DFT results

compound  space group  case  method  remark  result  measured
Cu5AgAl6Si11P20Se4  P1  NM calculation  HSE  -  calculated energy band gap 1.97 eV  -
Li2ZrN2  P-3m1  -  HSE  -  calculated smallest direct gap 3.54 eV  -
half-Heusler TaIrGe  -  -  r2SCAN with the gap of HSE06, with independent particles  -  imaginary refractive index k of the film at 365 nm 2.44; thin-film refractive index (n) at λ = 365 nm 5.14  -
SrZn4Ge  P-6m2  -  r²SCAN  -  E_f -0.18 eV atom⁻¹  -
Tl2Pb2In10SnTe19  C2  temperature: 300  Boltzmann equation in PET-MAD, on a structure that the potential relaxed and DFT didn't  -  fractional contribution of the wave-like channel to κph at T = 300 K from the BTE using a machine-learning potential (MLP) 31.32 %; fractional four-phonon scattering rate Γ4/Γ_tot of heat-carrying phonons at 300 K from the Boltzmann transport equation (BTE) using an ML interatomic potential 11.4 %; phonon mean free path at 50% cumulative lattice thermal conductivity at 300 K (BTE, machine-learning potential) 29.6 nm; lattice contribution to the a-axis thermal conductivity at 300 K (MLFF + BTE) 0.27 W/(m K); MLIP-BTE κl ∥ b at 300 K 0.22 W/(m K); κL along c at 300 K (MLIP-BTE) 0.24 W/(m K)  -
MgMnVF6  P42nm  temperature: 300  r2SCAN+U  -  relative weight of four-phonon processes in the scattering of heat-conducting phonons at 300 K (r2SCAN+U Boltzmann transport) 10.7 %; Λ50 (r2SCAN+U phonon BTE, 300 K) 23.2 nm  -
In2SiTe  I-42d  -  HSE  -  calculated energy band gap 1.03 eV  -
Tl3AsTe3  P213  temperature: 300  Boltzmann equation in PET-MAD, on a structure that the potential relaxed and DFT didn't  -  average lattice thermal conductivity at 300 K from the Boltzmann transport equation with a machine-learned potential 0.21 W/(m K); κph at 300 K along the most thermally conductive direction, from the BTE using a machine learning potential (MLP) 0.21 W/(m K); min. principal κL (300 K, BTE, MLIP) 0.21 W/(m K); ratio of κL along the most conductive direction to that along the least conductive at 300 K (Boltzmann transport, ML interatomic potential) 1.00; isotopically pure mean κL at 300 K (MLIP, BTE) 0.21 W/(m K); mean relative phonon linewidth at 300 K (BTE, machine-learning potential) 7.51 %  -
CaLaO2  I41/amd  -  r²SCAN  -  mean atomic volume 15.6 Å3/atom  -
DyRe2  P63/mmc  -  r²SCAN  -  bulk modulus B 217 GPa  -
BiMgCdAlTe2  P3m1  -  r2SCAN+rVV10  -  crystallographic density Dx 5.24 g/cm³; energy above the lowest-energy combination of other phases 19 meV per atom; E_coh per atom 2.90 eV atom⁻¹  -
ReMn2B  Cmcm  -  r²SCAN  -  bulk modulus B 202 GPa  -
CaCu2O2  Pnma  element: Ca  r2SCAN+U, harmonic  -  1D u_rms(Ca) at 298 K (r2SCAN+U) 0.102 Å  -
K2SnSi3O9·H2O (120) surface  P212121  -  r²SCAN  may be polar  E_surf 1.11 J/m^2  -
Mg3NiO4  R-3m  -  r2SCAN+U  the magnetic order is undecided  site magnetic moment (max.) 1.69 μB; saturation magnetization 0.31 T; magnetic energy difference ΔE = E_other − EFM (lowest-energy other order) 0.0 meV per magnetic atom  -
ordered Sn0.25Ge0.75B3  Ima2  -  HSE  -  calculated energy band gap 1.71 eV  -
Be2Zn7As6  P21  -  r²SCAN  -  crystallographic density Dx 5.66 g/cm³; energy above the lowest-energy combination of other phases 25 meV per atom; E_coh per atom 2.53 eV atom⁻¹  -
PbLa2Ti4O12  I4/mmm  -  HSE  without LO-TO splitting  highest Γ-point phonon frequency 827 cm^-1  -
CaMn(CO3)2  P-3  -  r2SCAN+U  without LO-TO splitting  highest Γ-point phonon frequency 1404 cm^-1  -
LaMg12  I4/mmm  -  r²SCAN  -  shear modulus 32 GPa; tensile modulus 75 GPa  -
ScMgAl2  P42/mmc  -  r2SCAN+rVV10  -  mean atomic volume 18.5 Å3/atom  -
Fe5O6  Cmc21  -  r2SCAN+U with independent particles and r2SCAN+U's gap  -  spread of the absorption onset energy E_onset between polarisations 0.20 eV; ion-clamped dielectric constant within the independent-particle approximation (IPA) 5.95; absorption coefficient at 589 nm 1.62 per μm; maximum theoretical power conversion efficiency (PCE) of a solar absorber layer 30 nm thick 1.8 %  -
SrBi2O4  C2/m  -  HSE  -  E_f -1.69 eV atom⁻¹  -
TaC  P63/mmc  -  r²SCAN  -  bulk modulus B 335 GPa  TaC (Fm-3m): bulk modulus 344 GPa (room-temperature experiment of Brown et al. 1966)
Lu2W3O12  Pbcn  -  r²SCAN  without LO-TO splitting  highest Γ-point phonon frequency 1023 cm^-1  -
ordered W0.5Mo0.5S2  Pmma  temperature: 300  r2SCAN+D4  -  κL along c at 300 K (r2SCAN-BTE) 73.10 W/(m K)  -
RbKBi2O6 (001) surface  P4/mmm  -  r²SCAN  -  E_surf 0.66 J/m^2  -
K2Cu2SeS  P-6m2  -  r2SCAN+rVV10 with independent particles and HSE06's gap, where absorption reaches 1 per μm  -  threshold energy hν for an absorption coefficient of 1 per micron 1.39 eV  -
ZnIn3Pb3  P4/nmm  -  r²SCAN  -  magnetization M 0.00 μB per atom  -
MgHfTeO6  P312  -  HSE  -  magnetization M 0.00 μB per atom  -
MgGaSiAs3  C2221  -  HSE  -  calculated energy band gap 1.71 eV  -
Ni3Rh8 (22-5) surface  C2/m  -  r²SCAN  -  work function 4.48 eV  -